DFT results

Within GGA-PBE, Ta (Im-3m) is found to have an atomic volume of 18.3 Å³/atom. In the lab, Ta (Im-3m) shows a volume of 18.01 Å³/atom (diffraction).